DFT results

[SevenNet-0 (machine-learned potential)] Ba2BiTaO6 (P4/mmm): volume = 16.3 Å³ per atom
[PBE+D3] Zn₂CdO₃ (#36), +3% biaxial strain parallel to (001): theoretical band gap = 0.31 eV
[DFT-PBEsol] ZrAl (Pm-3m): density of states within about 0.2 eV of the Fermi level = 1.120 states/eV per atom, mean Fermi velocity = 3.433 10⁵ m/s
[DFT-PBE] Ge2Sc2S5, sheet: formation energy = -1.10 eV per atom
[HSE06@PBE] hexagonal gallium mononitride, +1.6% biaxial strain parallel to (101̄0): theoretical smallest direct gap = 2.626 eV [experimental value: unstrained GaN (P63mc): band gap = 3.36 eV (300 K, direct)]
[DFT-PBEsol] InBNP (#156), -0.8% biaxial strain parallel to (0001): energy relative to the unstrained cell = 1.774 meV/atom, mean in-plane stress, positive in tension = -2.542 GPa
[mBJ] Cd2TiSnO6 (R3): hole mass (harmonic mean over directions) = 1.566 m_e
[AM05] MnZn₆ (#65): density of states within about 0.4 eV of the Fermi level = 0.491 states/eV per atom, spin polarisation near the Fermi level = -35.35 %, largest spin moment on one atom = 2.762 μB
[SevenNet-l3i5 (machine-learned potential)] Pb₂ZrNbO₆ (#99), -1.2% biaxial strain parallel to (001): energy relative to the unstrained cell = 2.406 meV/atom, mean in-plane stress, positive in tension = -1.817 GPa
[mBJ] LiMg₆CrO₈ (#123): largest spin moment on one atom = 2.722 μB
[PBE0@PBE] zinc tin trioxide (#161), -3.6% biaxial strain parallel to (0001): theoretical smallest direct gap = 3.662 eV [experimental value: unstrained ZnSnO3 (R3c): band gap = 3.4 eV]
[rev-vdW-DF2] Ga2TeSe (P3m1): formation energy = -0.42 eV per atom
[r²SCAN+D3(BJ)] TaVO₅ (#31), -0.8% biaxial strain parallel to (010): volume = 12.7 Å³ per atom [experimental value: unstrained TaVO5 (Pnma): volume = 16.19 Å³/atom (diffraction)]
[DFT-PBEsol] TiSiC2 (R3m): volume = 11.6 Å³ per atom
[DFT (r2SCAN)] cuprite red copper oxide, -1.2% biaxial strain parallel to (001): theoretical band gap = 0.75 eV [experimental value: unstrained Cu2O (cuprite, Pn-3m): band gap = 2.17 eV]
[PET-MAD-S 1.6 (machine-learned potential)] InB₂P₃ (#146) (remark: without LO-TO splitting): highest zone-center phonon frequency = 753 cm⁻¹
[PET-OMat-S (machine-learned potential)] GeSi₂ (#156), ε_[0001] = -1%, uniaxial: energy relative to the unstrained cell = 1.034 meV/atom, uniaxial stress, positive in tension = -1.578 GPa
[HSE06@PBE] Ba₂ZnSb₂ (#72): theoretical smallest direct gap = 0.952 eV
[DFT-PBE] CuPt-ordered InAlP₂: density = 3.597 g/cm³, mean distance to the nearest neighbour = 2.428 Å
[DFT-PBEsol] CoNi₂Cu₂ (#166), -0.5% biaxial strain parallel to (0001): volume = 10.7 Å³ per atom
[DFT-PBE] B₁₃Ge₂ (#166) (remark: without LO-TO splitting): highest zone-center phonon frequency = 929 cm⁻¹
[PET-MAD-S 1.6 (machine-learned potential)] GaSb (I-4m2), -2.25% uniaxial strain along [110], other dimensions held: energy relative to the unstrained cell = 4.694 meV/atom, uniaxial stress, positive in tension = -2.893 GPa
[PBE+rVV10L] RuFe (#8) (remark: doubtful): density of states within about 0.2 eV of the Fermi level = 1.451 states/eV per atom
[PBE+D3(BJ)] B₂NP (#12), at 0.5 GPa: lattice constant a = 14.10 Å, lattice constant b = 2.819 Å, lattice constant c = 5.031 Å, density = 2.344 g/cm³, mean distance to the nearest neighbour = 1.557 Å, shortest distance from N to its first shell of neighbours = 1.453 Å